PBE+D3(BJ) gives chalcopyrite ZnGeAs2 (space group I-42d) (-0.5% biaxial strain in the (110) plane) an average volume per atom of 23.1 A^3/atom. Experimentally, unstrained ZnGeAs2 (I-42d) has a volume of 22.40 Å³/atom (diffraction).